Calculated properties

* LaCr3O6 in No. 146: PBE calculated band gap 1.4 eV
* Y3Co4 in Amm2: PBE calculated band gap 0.0 eV
* RbAs in No. 19: r²SCAN+rVV10 calculated band gap 0.9 eV
* NaMnCrF6 in P42nm: PBE calculated band gap 2.0 eV
* MgInGaTe4 in I-4: HSE06 calculated band gap 2.1 eV
* vanadium pentoxide (V2O5) in No. 43: r2SCAN calculated band gap 3.2 eV [experimental value: V2O5 (Pmmn): optical gap = 2.31 eV (powder, diffuse reflectance)]
* LuCoTeO6 in No. 149: r2SCAN calculated band gap 2.3 eV
* RbLu2ScO5 in No. 160: r²SCAN+rVV10 calculated band gap 3.9 eV
* SrPa2O6 in No. 139: DD-r²SCANH with spin-orbit coupling calculated band gap 4.3 eV
* ZnAl3ZrN5 in No. 160: r2SCAN calculated band gap 2.2 eV
* B9O in C2/m, start: r²SCAN: GW (G0W0@r²SCAN) calculated band gap 3.5 eV
* Li5Ni3O8 in No. 10: r2SCAN calculated band gap 0.0 eV
* Ruddlesden–Popper Cs2SnI2Cl2: HSEsol calculated band gap 1.9 eV [experimental value: optical gap = 2.62 eV (powder, diffuse reflectance)]
* NaAcO2 in No. 141: DD-r²SCANH with spin-orbit coupling calculated band gap 4.5 eV
* Ba2MgCdGe2 in No. 26: PBE calculated band gap 0.0 eV
* zinc-blende ZnS in F-43m, start: HSE06: GW (G0W0@HSE06) calculated band gap 4.0 eV [experimental value: band gap = 3.7 eV (zincblende, 300 K)]
* CsRb2YF6 in No. 163: HSE06 calculated band gap 8.0 eV
* iron(III) bromide (FeBr3) in No. 148: r²SCAN+U calculated band gap 1.8 eV
* MoSeBr in No. 216: HSE06+D3 calculated band gap 1.8 eV
* AgAsSeS in No. 7: HSE06 calculated band gap 0.7 eV
* silver zinc tin sulfide (Ag2ZnSnS4) in No. 82: HSE06 calculated band gap 1.6 eV
* ScAlCO in No. 166: r2SCAN calculated band gap 0.1 eV
* Mn2PN3 in P1: r²SCAN+rVV10 calculated band gap 1.6 eV
* BaGeTeO6 in No. 149: r²SCAN+rVV10 calculated band gap 3.9 eV